With HSEsol, we obtain for HgSnAs₂ (space group Cm) an electronic density of states near the Fermi level (within about 0.2 eV) of 0.128 states/eV per atom. Calculations on CmPt2 (space group Fd-3m) (at 6 GPa) with WC yield an electronic density of states near the Fermi level (within about 0.2 eV) of 0.496 states/eV per atom, a spin polarisation near the Fermi level of -9.29 % and a highest spin magnetic moment among all atomic sites of 6.627 μ_B. With DFT-r2SCAN, we obtain for Cs₂LiVI₆ (space group P3̄m1) ([0001] axis strained uniaxially by +3%) an electronic density of states near the Fermi level (within about 0.2 eV) of 0.543 states/eV per atom, a spin polarisation near the Fermi level of 99.96 %, a highest spin magnetic moment among all atomic sites of 2.053 μ_B, a total energy per atom referenced to zero strain of 2.515 meV/atom and a longitudinal stress in uniaxial tension (+) or compression (−) of 0.639 GPa. In experiments on CoPt (P4/mmm), the ordered moment is 1.7 μB (for Co, on a powder). With DFT-HSE06, we obtain for fct CoPt (under biaxial strain of -2.25% in the (001) plane, other dimensions fixed) an electronic density of states near the Fermi level (within about 0.2 eV) of 0.378 states/eV per atom, a spin polarisation near the Fermi level of -43.65 % and a highest spin magnetic moment among all atomic sites of 2.249 μ_B. With OFR2, we obtain for Fe₅Ir (space group P4/mmm) an electronic density of states near the Fermi level (within about 0.2 eV) of 0.950 states/eV per atom, a spin polarisation near the Fermi level of 18.97 % and a highest spin magnetic moment among all atomic sites of 2.657 μ_B. Calculations on Ni3Cu2Zn3 (space group Immm) (+3% biaxial strain in the (001) plane) with SOGGA yield an electronic density of states near the Fermi level (within about 0.2 eV) of 0.415 states/eV per atom. Calculations on NbNi₅ (space group F4̄3m) (at 6 GPa) with SCAN yield an electronic density of states near the Fermi level (within about 0.2 eV) of 0.681 states/eV per atom. With DFT-HSE06, we obtain for hcp Ru (space group P63/mmc) (+1.5% uniaxial strain along [11-20]) an electronic density of states near the Fermi level (within about 0.2 eV) of 0.602 states/eV per atom and a Fermi-surface average of v_F of 8.984 10⁵ m/s. Calculations on 1T-TaS₂ with DFT-PBEsol yield an electronic density of states near the Fermi level (within about 0.2 eV) of 0.521 states/eV per atom and a Fermi-surface average of v_F of 5.126 10⁵ m/s. With DFT-HSE06, we obtain for CoNiAgCu (space group Pmm2) ([001] axis strained uniaxially by -0.5%) an electronic density of states near the Fermi level (within about 0.2 eV) of 0.307 states/eV per atom, a spin polarisation near the Fermi level of -34.20 % and a highest spin magnetic moment among all atomic sites of 2.186 μ_B. With WC, we obtain for V₃Ta₅ (space group P4/mmm) an electronic density of states near the Fermi level (within about 0.2 eV) of 1.619 states/eV per atom. With DFT-r2SCAN, we obtain for BaSrIrMg (space group R3m) an electronic density of states near the Fermi level (within about 0.2 eV) of 0.750 states/eV per atom. Calculations on RuCu2 (space group P-3m1) (on the lattice of NiCu2) with DFT-r2SCAN yield an electronic density of states near the Fermi level (within about 0.2 eV) of 0.699 states/eV per atom and a Fermi-surface average of v_F of 5.069 10⁵ m/s. With DFT-r2SCAN, we obtain for Ba₃GeAlSn₂ (space group Imm2) an electronic density of states near the Fermi level (within about 0.2 eV) of 0.465 states/eV per atom. Calculations on Co₃Si (space group P6₃/mmc) ([11̄00] axis strained uniaxially by +3%) with r2SCAN+rVV10 yield an electronic density of states near the Fermi level (within about 0.2 eV) of 0.944 states/eV per atom, a total energy per atom referenced to zero strain of 10.73 meV/atom and a longitudinal stress in uniaxial tension (+) or compression (−) of 11.12 GPa. Calculations on NiAg₃O₆ (space group Cmmm) with r2SCAN+rVV10 yield an electronic density of states near the Fermi level (within about 0.2 eV) of 0.618 states/eV per atom. With revTPSS, we obtain for Ta₃Cr₅ (space group Cmmm) (under uniaxial strain of +3% in the [010] direction, other dimensions fixed) an electronic density of states near the Fermi level (within about 0.2 eV) of 0.736 states/eV per atom. With vdW-DF2, we obtain for Sc₂ZnSb₄ (space group P4̄m2) (-0.8% biaxial strain parallel to (001)) (remark: doubtful: the k-mesh, or the interpolation on it, may be too coarse) an electronic density of states near the Fermi level (within about 0.2 eV) of 0.380 states/eV per atom. Calculations on HfZrIr₂Co₂Cd₂ (space group P4̄m2) with DFT-PBEsol yield an electronic density of states near the Fermi level (within about 0.2 eV) of 0.381 states/eV per atom, a G_VRH of 61.87 GPa, a VRH-averaged elastic modulus E of 167.6 GPa, a C11 of 298.6 GPa, a C12 of 103.0 GPa and a C13 of 171.5 GPa. With LAK, we obtain for Mo₅Ag₃ (space group C2/m) an electronic density of states near the Fermi level (within about 0.2 eV) of 0.793 states/eV per atom. Calculations on Ba₃Ga₄Ge₂ (space group C2/m) with DFT-PBEsol yield an electronic density of states near the Fermi level (within about 0.2 eV) of 0.456 states/eV per atom. Calculations on TaMo2Ni (space group R-3m) with r2SCAN-L yield an electronic density of states near the Fermi level (within about 0.2 eV) of 0.949 states/eV per atom and a Fermi-surface average of v_F of 3.801 10⁵ m/s. With DFT-PBEsol, we obtain for Mo₂NiPt (space group Pmm2) (at 6 GPa) an electronic density of states near the Fermi level (within about 0.2 eV) of 0.782 states/eV per atom and a Fermi-surface average of v_F of 3.411 10⁵ m/s. Calculations on V₄Fe₅Ga (space group P4/mmm) with OFR2 yield an electronic density of states near the Fermi level (within about 0.2 eV) of 0.848 states/eV per atom, a spin polarisation near the Fermi level of 63.82 % and a highest spin magnetic moment among all atomic sites of 1.255 μ_B. With DFT-PBEsol, we obtain for TaAs (space group P6̄2m) an electronic density of states near the Fermi level (within about 0.2 eV) of 0.442 states/eV per atom. With DFT-PBEsol, we obtain for Pt₅IrGe₃ (space group Amm2) an electronic density of states near the Fermi level (within about 0.2 eV) of 0.448 states/eV per atom. With DFT-PBEsol, we obtain for K₂BaPtO₄ (space group I4̄m2) (-1% biaxial strain parallel to (001)) an electronic density of states near the Fermi level (within about 0.2 eV) of 1.373 states/eV per atom, a total energy per atom referenced to zero strain of 2.080 meV/atom and a half-trace of the in-plane stress tensor (compression negative) of -1.996 GPa. Calculations on CuAg₇ (space group Fm3̄m) with WC yield an electronic density of states near the Fermi level (within about 0.2 eV) of 0.281 states/eV per atom. Calculations on Ti₂PtAl₃ (space group Cmmm) (strained +3% in shear between [100] and [010]) with DFT-PBEsol yield an electronic density of states near the Fermi level (within about 0.2 eV) of 0.691 states/eV per atom, a total energy per atom referenced to zero strain of 4.298 meV/atom and a tangential stress of 3.023 GPa. With DFT-r2SCAN, we obtain for InBP2 (space group P3m1) an electronic density of states near the Fermi level (within about 0.2 eV) of 0.099 states/eV per atom. With r2SCAN+rVV10, we obtain for CrCo₂ (space group Cmcm) (-1% biaxial strain parallel to (001)) an electronic density of states near the Fermi level (within about 0.2 eV) of 1.042 states/eV per atom, a total energy per atom referenced to zero strain of 4.058 meV/atom and a half-trace of the in-plane stress tensor (compression negative) of -6.618 GPa. Calculations on Ti2BAs (space group Cmcm) with SCAN+rVV10 yield an electronic density of states near the Fermi level (within about 0.2 eV) of 0.435 states/eV per atom.